## CaMnSSe [Cm], -0.8% uniaxial strain along [100]
DFT-PBEsol results
unit-cell edge length a: 6.714 Å
length of lattice vector b: 3.888 Å
lattice parameter c: 6.681 Å
density: 4.171 g/cm^3
average nearest-neighbor distance: 2.667 Å
shortest Se–neighbor distance in the first coordination shell: 2.675 Å

## orthorhombic TiVO4 [Pmn21, #31]
DFT-PBEsol results
unit-cell edge length a: 3.723 Å
length of lattice vector b: 5.903 Å
lattice parameter c: 8.787 Å
density: 2.800 g/cm^3
average nearest-neighbor distance: 1.799 Å
shortest O–neighbor distance in the first coordination shell: 1.708 Å

## cubic SrTiO3, at 7.5 GPa
DFT-PBE results
unit-cell edge length a: 3.888 Å
density: 5.183 g/cm^3
average nearest-neighbor distance: 2.105 Å
average Ti-site bond length (6 nearest neighbors): 1.944 Å
experimental value: SrTiO3 (Pm-3m) at ambient pressure: density 5.13 g/cm³ (specific gravity); SrTiO3 (cubic perovskite, Pm-3m) at ambient pressure: a = 3.904 Å (300 K, X-ray diffraction)

## orthorhombic HfGeSi2O8 [Imm2, #44], (001) plane strained biaxially by -1%
DFT-PBEsol results
unit-cell edge length a: 6.105 Å
length of lattice vector b: 6.331 Å
lattice parameter c: 5.842 Å
density: 6.402 g/cm^3
average nearest-neighbor distance: 1.810 Å
shortest Si–neighbor distance in the first coordination shell: 1.751 Å

## orthorhombic Cs2Sn2Br3I3 [Pmmm, #47]
DFT-PBE results
unit-cell edge length a: 5.887 Å
length of lattice vector b: 6.147 Å
lattice parameter c: 12.65 Å
density: 4.078 g/cm^3
average nearest-neighbor distance: 3.265 Å
shortest Cs–neighbor distance in the first coordination shell: 4.219 Å

## trigonal Ta2W3MoN6 [P3m1, #156], (11-20) plane strained biaxially by +3%
DFT-PBE results
unit-cell edge length a: 3.057 Å
lattice parameter c: 19.39 Å
density: 11.97 g/cm^3
average nearest-neighbor distance: 2.030 Å
shortest W–neighbor distance in the first coordination shell: 1.999 Å
first-shell W bond distance (max.): 2.135 Å

## rhombohedral CoNiSi4 [R-3m, #166], (10-10) plane strained biaxially by +2%
DFT-PBEsol results
unit-cell edge length a: 3.743 Å
lattice parameter c: 37.81 Å
density: 4.909 g/cm^3
average nearest-neighbor distance: 2.294 Å
shortest Co–neighbor distance in the first coordination shell: 2.275 Å
first-shell Co bond distance (max.): 2.343 Å

## hexagonal Er3CoGaS7 [P63, #173]
DFT-PBE results
unit-cell edge length a: 9.459 Å
lattice parameter c: 6.148 Å
experimental value: a = 9.471 Å (powder XRD)

## TaC [P3m1], at 2 GPa
DFT-PBEsol results
unit-cell edge length a: 3.391 Å
lattice parameter c: 27.33 Å
density: 11.77 g/cm^3
average nearest-neighbor distance: 2.061 Å
shortest C–neighbor distance in the first coordination shell: 2.047 Å
first-shell C bond distance (max.): 2.083 Å
experimental value: TaC (cubic, Fm-3m) at ambient pressure: density 14.5 g/cm³ (293 K)

## hexagonal PdIrGe [P63/mmc, #194], at 4 GPa
DFT-PBEsol results
unit-cell edge length a: 4.208 Å
lattice parameter c: 5.507 Å
density: 14.60 g/cm^3
average nearest-neighbor distance: 2.537 Å
shortest Pd–neighbor distance in the first coordination shell: 2.429 Å
first-shell Pd bond distance (max.): 2.429 Å

## tetragonal La2Ti2O5S [P4/mmm, #123]
DFT-PBEsol results
unit-cell edge length a: 3.945 Å
lattice parameter c: 8.632 Å
density: 6.001 g/cm^3
average nearest-neighbor distance: 2.151 Å

## calcio-olivine (Ca2SiO4), (100) plane strained biaxially by +1%
DFT-PBEsol results
unit-cell edge length a: 11.08 Å
length of lattice vector b: 6.794 Å
lattice parameter c: 5.122 Å
density: 2.967 g/cm^3
average nearest-neighbor distance: 1.835 Å
shortest Si–neighbor distance in the first coordination shell: 1.641 Å
experimental value: Ca2SiO4 (Pnma): a = 11.211, b = 6.753, c = 5.074 Å (diffraction, on the paper's own axes); unstrained Ca2SiO4 (γ, Pnma): density 2.97 g/cm³ (298 K)

## GaSe, sheet
DFT-PBE results
unit-cell edge length a: 3.820 Å
average nearest-neighbor distance: 2.489 Å
thickness between the outermost atoms: 4.837 Å

## tetragonal AlTaO4 [I41md, #109]
DFT (r2SCAN) results
unit-cell edge length a: 6.470 Å
lattice parameter c: 5.920 Å
density: 7.287 g/cm^3
average nearest-neighbor distance: 1.906 Å
experimental value: AlTaO4 (alumotantite, Pbcn): density 7.47 g/cm³

## Y2PdInSn4 [P4/mmm]
DFT-PBEsol results
unit-cell edge length a: 4.601 Å
lattice parameter c: 8.651 Å
density: 7.923 g/cm^3
average nearest-neighbor distance: 3.112 Å
shortest Y–neighbor distance in the first coordination shell: 3.066 Å
first-shell Y bond distance (max.): 3.254 Å

## monoclinic Pt3CoGeSi3 [Pm, #6]
DFT (r2SCAN) results
unit-cell edge length a: 5.462 Å
length of lattice vector b: 3.542 Å
lattice parameter c: 5.986 Å
density: 11.49 g/cm^3
average nearest-neighbor distance: 2.363 Å
conventional-cell β: 90.41 deg

## trigonal TaNbC [P3m1, #156], uniaxial strain ε = -1% along [1-100]
DFT-PBEsol results
unit-cell edge length a: 3.081 Å
lattice parameter c: 4.943 Å
density: 11.60 g/cm^3
average nearest-neighbor distance: 2.168 Å
shortest C–neighbor distance in the first coordination shell: 2.167 Å
first-shell C bond distance (max.): 2.182 Å

## Y3GaN4 [P3m1], at 8 GPa
DFT-PBE results
unit-cell edge length a: 3.815 Å
lattice parameter c: 9.719 Å
density: 5.320 g/cm^3
average nearest-neighbor distance: 2.164 Å

## rhombohedral MgGeN2 [R3m, #160]
DFT-PBE results
unit-cell edge length a: 3.234 Å
lattice parameter c: 16.30 Å
density: 4.215 g/cm^3
average nearest-neighbor distance: 1.892 Å
experimental value: MgGeN2 (Pna21): density 4.41 g/cm³ (X-ray density, X-ray powder diffraction)

## InAl2As3 [C222], +0.8% uniaxial strain along [010]
DFT-PBEsol results
unit-cell edge length a: 5.796 Å
length of lattice vector b: 17.56 Å
lattice parameter c: 5.793 Å
density: 4.435 g/cm^3
average nearest-neighbor distance: 2.493 Å
shortest Al–neighbor distance in the first coordination shell: 2.466 Å

## tetragonal Hf4CN [I-4m2, #119], (001) plane strained biaxially by -2.25%
DFT-PBEsol results
unit-cell edge length a: 4.373 Å
lattice parameter c: 9.525 Å
density: 13.49 g/cm^3
average nearest-neighbor distance: 2.191 Å
shortest C–neighbor distance in the first coordination shell: 2.192 Å
first-shell C bond distance (max.): 2.244 Å

## trigonal Hf2TiNb3N6 [P3m1, #156]
DFT (LDA) results
unit-cell edge length a: 3.090 Å
lattice parameter c: 15.11 Å
density: 10.20 g/cm^3
average nearest-neighbor distance: 2.171 Å

## HfZrTiN3 [Imm2], +0.75% biaxial strain in the (001) plane
DFT-PBEsol results
unit-cell edge length a: 3.158 Å
length of lattice vector b: 4.473 Å
lattice parameter c: 9.354 Å
density: 9.041 g/cm^3
average nearest-neighbor distance: 2.193 Å
shortest Zr–neighbor distance in the first coordination shell: 2.236 Å

## orthorhombic Ba2ScNbO6 [Pmm2, #25]
DFT-PBEsol results
unit-cell edge length a: 4.083 Å
length of lattice vector b: 8.223 Å
lattice parameter c: 4.128 Å
density: 6.093 g/cm^3
average nearest-neighbor distance: 2.141 Å

## orthorhombic Mg3Se2S [Cmc21, #36], (010) plane strained biaxially by +1.5%
DFT-PBEsol results
unit-cell edge length a: 12.66 Å
length of lattice vector b: 7.073 Å
lattice parameter c: 6.753 Å
density: 2.888 g/cm^3
average nearest-neighbor distance: 2.496 Å
shortest S–neighbor distance in the first coordination shell: 2.455 Å

## orthorhombic Rb2VPAs [Immm, #71], at 1.5 GPa
DFT-PBEsol results
unit-cell edge length a: 4.690 Å
length of lattice vector b: 4.845 Å
lattice parameter c: 11.38 Å
density: 4.210 g/cm^3
average nearest-neighbor distance: 2.726 Å
shortest V–neighbor distance in the first coordination shell: 2.345 Å

## monoclinic TaVO5 [Pm, #6], at 9 GPa
DFT (LDA) results
unit-cell edge length a: 3.647 Å
length of lattice vector b: 3.510 Å
lattice parameter c: 5.958 Å
density: 6.794 g/cm^3
average nearest-neighbor distance: 1.809 Å
shortest O–neighbor distance in the first coordination shell: 1.683 Å

## monoclinic Gd2Si2O7 [C2/m, #12]
PBE+U results
unit-cell edge length a: 7.023 Å
length of lattice vector b: 9.214 Å
lattice parameter c: 4.802 Å
conventional-cell β: 101.6 deg

## orthorhombic KLaSn2O6 [Amm2, #38], (010) plane strained biaxially by +2%
DFT-PBE results
unit-cell edge length a: 8.432 Å
length of lattice vector b: 5.724 Å
lattice parameter c: 5.911 Å
density: 5.953 g/cm^3
average nearest-neighbor distance: 2.215 Å
shortest K–neighbor distance in the first coordination shell: 2.862 Å

## trigonal TaNbVN3 [P3m1, #156], at 2 GPa
DFT-PBEsol results
unit-cell edge length a: 2.895 Å
lattice parameter c: 16.10 Å
density: 10.42 g/cm^3
average nearest-neighbor distance: 2.134 Å
shortest N–neighbor distance in the first coordination shell: 2.078 Å
first-shell N bond distance (max.): 2.185 Å

## YSbTe4 [P-6m2], at 1.5 GPa
DFT-PBE results
unit-cell edge length a: 4.273 Å
lattice parameter c: 12.31 Å
density: 6.150 g/cm^3
average nearest-neighbor distance: 3.064 Å
shortest Te–neighbor distance in the first coordination shell: 3.027 Å
first-shell Te bond distance (max.): 3.101 Å

## WRuO4 [Cmmm], -1.5% biaxial strain in the (100) plane
DFT-PBEsol results
unit-cell edge length a: 6.793 Å
length of lattice vector b: 6.728 Å
lattice parameter c: 2.739 Å
density: 9.258 g/cm^3
average nearest-neighbor distance: 1.935 Å
shortest O–neighbor distance in the first coordination shell: 1.926 Å